pyrite-type OsS2 by HSE06 → volume 14.7 Å3/atom; vs lab value: volume 14.79 Å³/atom (diffraction)
Cr2N (P-31m) by PBE → volume 9.8 Å3/atom; vs lab value: volume 9.97 Å³/atom (diffraction)
T1-Mo5Si3 by r²SCAN+D3 → volume 14.0 Å3/atom; vs lab value: volume 14.17 Å³/atom (diffraction)
Ba2BiFeS5 (Pnma) by r²SCAN+D3 → volume 26.5 Å3/atom; vs lab value: volume 26.52 Å³/atom (293 K, diffraction)
matlockite-type BiOBr by r²SCANh → volume 21.8 Å3/atom; vs lab value: volume 20.64 Å³/atom (diffraction)
C15 GdIr2 by optB88-vdW → volume 18.4 Å3/atom; vs lab value: volume 17.93 Å³/atom (diffraction)
NaInSe2 (R-3m) by r2SCAN → volume 24.0 Å3/atom; vs lab value: volume 23.79 Å³/atom (diffraction)
KTP-type RbTiO(PO4) by LDA → volume 13.4 Å3/atom; vs lab value: volume 14.00 Å³/atom (diffraction)
MgGa2S4 (C2/c) by BLYP → volume 23.0 Å3/atom; vs lab value: volume 20.81 Å³/atom (diffraction)
antifluorite Li2S (Fm-3m) by vdW-DF-cx → volume 15.5 Å3/atom; vs lab value: volume 15.62 Å³/atom (diffraction)
Tl2BiP2S7 (C2/c) by optB88-vdW → volume 26.1 Å3/atom; vs lab value: volume 25.30 Å³/atom (175 K, diffraction)
Ba3V4O13 (C2/c) by r²SCAN+rVV10 → volume 16.4 Å3/atom; vs lab value: volume 16.68 Å³/atom (diffraction)
B27 TiSi by r²SCAN+rVV10 → volume 14.7 Å3/atom
Cs3As (P63cm) by HSE06 → volume 48.9 Å3/atom; vs lab value: volume 46.77 Å³/atom (293 K, diffraction)
L21 Ru2TiGe by rev-vdW-DF2 → volume 13.8 Å3/atom
rock-salt NaF by PBEsol → volume 12.4 Å3/atom; vs lab value: volume 12.44 Å³/atom (303 K, diffraction)
MnPt (P4/mmm) by MACE-MPA-0 (a learned potential that was trained on PBE), at its own relaxed structure and not DFT's → volume 15.0 Å3/atom; vs lab value: volume 14.66 Å³/atom (diffraction)
monoclinic ZnAs2 by PBEsol → volume 22.9 Å3/atom; vs lab value: volume 23.29 Å³/atom (diffraction)
lorándite TlAsS2 by HSE06+D3 → volume 24.7 Å3/atom; vs lab value: volume 25.65 Å³/atom (diffraction)
crocoite (PbCrO4) by optB86b-vdW → volume 14.7 Å3/atom; vs lab value: volume 14.67 Å³/atom (diffraction)
KClO4 (Pnma) by B3LYP → volume 16.2 Å3/atom; vs lab value: volume 14.80 Å³/atom (120 K, diffraction)
monoclinic perovskite BiMnO3 (C2/c) by revPBE+D3 → volume 12.2 Å3/atom
γ′-Fe4N (Pm-3m) by PBE → volume 10.9 Å3/atom; vs lab value: Fe4N (P-43m): volume 10.89 Å³/atom (diffraction)
hexagonal InGaO3 (P63/mmc) by PBEsol → volume 11.6 Å3/atom; vs lab value: volume 11.42 Å³/atom (diffraction)